Simulation summary

DFT-HSE06 gives SrPd2Al in Pmmn a calculated band gap of 0.00 eV. DFT-HSE06 gives a (110)-oriented TaNb2Al surface in P4/mmm (4.8 Å film) a calculated band gap of 0.00 eV. Measurements on bulk Ca2FeOsO6 (P21/c) find a band gap of 1.2 eV. DFT-PBEsol gives a (010)-oriented double perovskite Ca2FeOsO6 surface (5.5 Å film) (remark: doubtful: the gap is so narrow that the bands may be crossed or inverted) a calculated band gap of 0.13 eV. DFT-r2SCAN gives the (11-20) surface of Ti4AlC2S in P-6m2 (7.8 Å film) a calculated band gap of 0.00 eV. Experimentally, bulk ZnP2 (P43212) has a band gap of 2.1 eV (single crystal, indirect gap). DFT-HSE06 gives a (010)-oriented surface of ZnP2 (zinc diphosphide) in Pna2_1 (5.1 Å film) a calculated band gap of 0.00 eV. DFT-HSE06 gives CdHg2Te3 in I-4m2 a calculated band gap of 0.36 eV. DFT-HSE06 gives a (110)-oriented Sc2FeAg surface in P4/mmm (8.8 Å film) (remark: doubtful) a calculated band gap of 0.00 eV. DFT-PBEsol predicts that the (010) surface of KAsF6 in C2/m (15.4 Å film) has a calculated band gap of 5.50 eV. DFT (LDA) predicts that a sheet of Hf3VS4Se4 in Pm (2 layers) has a calculated band gap of 0.00 eV. LDA (VWN) gives a (100)-oriented ZrNbNO3 surface in P2_1 (14.9 Å film) a calculated band gap of 2.55 eV. DFT-r2SCAN predicts that V2MnSn3Si3 in C2 (remark: doubtful) has a calculated band gap of 0.00 eV. When bulk MnF2 (rutile, P42/mnm) is measured, the band gap is 9.0 eV. DFT-r2SCAN gives a (001)-oriented cotunnite-type manganous fluoride surface in Pnma (10.3 Å film) (remark: not the ground state; doubtful: the cells may differ in a second way, such as a distortion that only some of them made, so their differences needn't come from the stated change) a calculated band gap of 2.39 eV. M11 predicts that SrMg5TeSe5 in P1 has a calculated band gap of 7.47 eV. SCAN gives a (11-20)-oriented NaBeP surface in P-6m2 (14.6 Å film) a calculated band gap of 0.86 eV. DFT-HSE06 gives BaMg2Si2 in I4/mmm a calculated band gap of 0.00 eV. vdW-DF2 predicts that Ni8Te in I4/mmm has a calculated band gap of 0.00 eV.